According to HSE06, BeCd2Zn2S5 (space group Imm2) has a computed band gap of 2.88 eV.

According to r2SCAN+D4, magnesium metasilicate post-perovskite (space group Cmcm) (+1% uniaxial deformation along [010]) (remark: without LO-TO splitting) has an ω_max(Γ) of 834 1/cm. In the lab, unstrained MgSiO3 (R-3) shows a highest zone-centre phonon of 802 cm⁻¹ (powder, 293 K, Raman spectroscopy).